{"compound": "Na2HgO2", "space_group": "I4/mmm, #139", "system": "+2.4% (001) biaxial strain, out-of-plane dimension fixed", "method": "PBE", "total (electronic + ionic) dielectric constant": 8.2}
{"compound": "Co2Pt2GeSi3", "space_group": "Pm, #6", "method": "PBEsol", "calculated density [g/cm3]": 10.33, "mean distance to the closest neighbouring atom [angstrom]": 2.321, "cell length a [angstrom]": 5.306, "length of lattice vector b [angstrom]": 3.400, "cell length c [angstrom]": 5.926, "∠(a, c) of the conventional cell [degrees]": 90.14}
{"compound": "cotunnite (PbCl2)", "space_group": "Pnma", "method": "PBEsol", "remark": "doubtful", "me* [m0]": 0.73}
{"compound": "PdNiGe", "space_group": "P63/mmc, #194", "method": "rev-vdW-DF2", "remark": "doubtful: it includes the strain energy of another functional's geometry", "formation energy from the elements [eV/atom]": -0.21}
{"compound": "Pd5IrGeSi2", "space_group": "Amm2", "system": "+3% biaxial strain in the (010) plane, other dimensions held", "method": "r²SCAN", "mean distance to the closest neighbouring atom [angstrom]": 2.444, "shortest Si nearest-neighbour distance [angstrom]": 2.329, "first-shell Si bond distance (max.) [angstrom]": 3.160}
{"compound": "In2Ga3As3Bi2", "space_group": "R3m", "method": "PET-OMat-S (machine-learned potential)", "atomic volume [Å³/atom]": 29.6}
{"compound": "Fe3CoPdNi", "space_group": "Cm, #8", "system": "under uniaxial strain of -1.2% in the [001] direction", "method": "PBEsol", "first-shell Ni bond distance (max.) [angstrom]": 2.584, "average strain perpendicular to the loading direction [%]": 0.408}
{"compound": "2H-LiNbS2", "system": "under uniaxial strain of -3.6% in the [11-20] direction, other dimensions fixed", "method": "PBEsol", "energy difference ΔE with respect to the unstrained lattice [meV atom⁻¹]": 14.47, "applied uniaxial stress (σ > 0 for tension) [GPa]": -8.344}
{"compound": "YLuO3", "space_group": "P3m1", "method": "PET-OMAD-S (machine-learned potential)", "atomic volume [Å³/atom]": 12.9}
{"compound": "Zn3CSe", "space_group": "Pmmm, #47", "method": "MACE-MPA-0 (machine-learned potential)", "bulk modulus K [GPa]": 52}
{"compound": "PbSc2NbO6", "space_group": "R32, #155", "method": "MACE-MPA-0 (machine-learned potential)", "softest optical mode frequency at q = 0 (negative if unstable) [1/cm]": -251.0}
{"compound": "Pb2TaSnO6", "space_group": "P4/mmm, #123", "method": "PBEsol", "near-Fermi-level density of states (DOS, window half-width ≈ 0.2 eV) [states/eV per atom]": 0.362}
{"compound": "Hf5S2Se8", "space_group": "P-3m1, #164", "system": "P-3m1-type order, 20% pairs of dissimilar atoms", "method": "PBE", "remark": "doubtful: it includes the strain energy of another functional's geometry", "total energy with respect to the P3m1-ordered phase [meV atom⁻¹]": 0.022}
{"compound": "BaH2", "space_group": "Pnma", "experiment": "volume 18.54 Å³/atom (diffraction)", "method": "SevenNet-l3i5+D3(BJ) (machine-learned potential)", "atomic volume [Å³/atom]": 18.1}
{"compound": "KHgCl3", "space_group": "Pm-3m, #221", "method": "PET-OMAD-S (machine-learned potential)", "bulk modulus K [GPa]": 34}
{"compound": "MgZnSe2", "space_group": "P3m1, #156", "method": "HSE06@PBE", "computed Eg (direct) [eV]": 2.642}
{"compound": "MoNbS4", "space_group": "P-6m2, #187", "system": "+2.4% (0001) biaxial strain, out-of-plane dimension fixed", "method": "RPBE", "near-Fermi-level density of states (DOS, window half-width ≈ 0.2 eV) [states/eV per atom]": 0.459}
{"compound": "normal spinel dimagnesium titanate", "experiment": "refractive index 1.959 (cubic, at 589 nm)", "method": "PBE", "softest optical mode frequency at q = 0 (negative if unstable) [1/cm]": 195.7, "mean clamped-ion dielectric constant": 3.748, "long-wavelength index of refraction (isotropic average)": 1.936, "optical birefringence (extraordinary minus ordinary)": 0.000}
{"compound": "pyrite-type zinc disulfide", "method": "PET-MAD-S 1.6 (machine-learned potential)", "atomic volume [Å³/atom]": 17.5}
{"compound": "Al3P2As", "space_group": "I-4m2, #119", "method": "MACE-MPA-0 (machine-learned potential)", "single-crystal elastic constant C44 [GPa]": 58.04, "VRH Poisson's ratio": 0.304, "empirically estimated Vickers hardness [GPa]": 6.349, "polycrystalline longitudinal sound velocity [km/s]": 7.300, "transverse acoustic velocity vT in polycrystalline form [km/s]": 3.872, "Debye temperature (elastic) [K]": 463.4}
{"compound": "Na2O", "space_group": "Fm-3m", "system": "+0.8% biaxial strain in the (110) plane", "method": "PBEsol", "energy difference ΔE with respect to the unstrained lattice [meV atom⁻¹]": 0.455, "direction-averaged in-plane stress σip (positive for tension) [GPa]": 0.767}
{"compound": "CdCl2-type nickelous chloride", "system": "-2% isotropic strain within the (0001) plane", "method": "rev-vdW-DF2", "remark": "without LO-TO splitting", "top zone-centre optical mode [1/cm]": 264}
{"compound": "chromium(III) nitride (CrN)", "space_group": "I4/mmm, #139", "system": "+1.2% isotropic strain within the (001) plane", "experiment": "unstrained CrN (orthorhombic, Pnma): ordered moment 2.4 μB (for Cr)", "method": "PBEsol", "highest spin moment of any atom [μB]": 2.123}
{"compound": "La2FeNiO6", "space_group": "P21/c, #14", "method": "r²SCAN", "net magnetization [μB per atom]": 0.60}